V3Zn6Al2Ga (space group C2/m), at 8 GPa; DFT (r2SCAN); a: 9.225 Å; cell parameter along the b axis: 5.231 Å; c: 6.469 Å; calculated density: 7.117 g/cm³; average distance from each atom to its closest neighbor: 2.609 Å; min. Ga–1NN distance: 2.605 Å
YNiIn2 intermetallic (space group No. 63); DFT (r2SCAN); a: 4.313 Å; cell parameter along the b axis: 10.47 Å; c: 7.299 Å; calculated density: 7.605 g/cm³; average distance from each atom to its closest neighbor: 2.720 Å; average bond length from Ni to its 9 closest atoms: 2.816 Å; vs experimental value: a = 4.315, b = 10.42, c = 7.3 Å (diffraction, on the paper's own axes)
Ni2Li intermetallic (space group No. 164); DFT (r2SCAN); a: 2.470 Å; c: 6.263 Å; calculated density: 6.240 g/cm³; average distance from each atom to its closest neighbor: 2.450 Å; average bond length from Li to its 12 closest atoms: 2.521 Å
tin silicide SnSi2 (space group No. 119), at 2 GPa; DFT (r2SCAN); a: 4.070 Å; c: 17.38 Å; calculated density: 4.035 g/cm³; average distance from each atom to its closest neighbor: 2.471 Å; min. Si–1NN distance: 2.396 Å; distance from Si to its farthest first-shell neighbor: 2.557 Å